crystal	symmetry	system	experiment	method	remark	result
VTe2 (vanadium(IV) telluride)	#58	-	-	DFT-HSE06	not the ground state	largest atomic spin magnetic moment 1.784 Bohr magnetons
TiVPtS6	Cm	-	-	BEEF-vdW	-	largest atomic spin magnetic moment 1.042 Bohr magnetons
MgMnSe2	#115	-1% (001) biaxial strain	-	PBEsol+SOC	-	largest atomic spin magnetic moment 4.273 Bohr magnetons; maximum magnitude of the site-projected orbital moment 0.012 Bohr magnetons
MnAl2TiO6	#146	+1% (0001) biaxial strain	-	r2SCAN+rVV10	not the ground state	largest atomic spin magnetic moment 4.227 Bohr magnetons; total energy per atom referenced to zero strain 2.917 meV per atom; mean in-plane stress σ∥ (positive = tensile) 4.904 GPa
MoTlOCl4	#5	-	-	DFT-HSE06	-	largest atomic spin magnetic moment 0.860 Bohr magnetons
MnPd5Bi	#123	parallel spin alignment	-	optB86b-vdW	-	largest atomic spin magnetic moment 3.893 Bohr magnetons
Cr2OSBr2	Pmmn	at 0.5 GPa	-	DFT-HSE06	-	largest atomic spin magnetic moment 3.058 Bohr magnetons
MnF6	R-3	-	-	HSE06+D3(BJ)	-	largest atomic spin magnetic moment 1.154 Bohr magnetons
Rb2MnCl6	#225	two-up, two-down spin sequence	-	DFT-r2SCAN	-	largest atomic spin magnetic moment 3.072 Bohr magnetons; energy relative to the solution from a ferromagnetic initial guess -2.903 meV per Mn atom
hexagonal diplutonium trioxide	-	-	ordered moment 0.6 μB (powder, for Pu, neutron diffraction below the Neel temperature of 19 K)	DFT-HSE06	-	largest atomic spin magnetic moment 4.241 Bohr magnetons
CaFeBi2O6	#146	-	-	DFT (LDA)	-	largest atomic spin magnetic moment 1.568 Bohr magnetons
CuC4N6	P42/mnm	-	CuC4N6 (Pnnm): ordered moment 1.05 μB (powder, for Cu)	DD-RSH-CAM	-	largest atomic spin magnetic moment 0.867 Bohr magnetons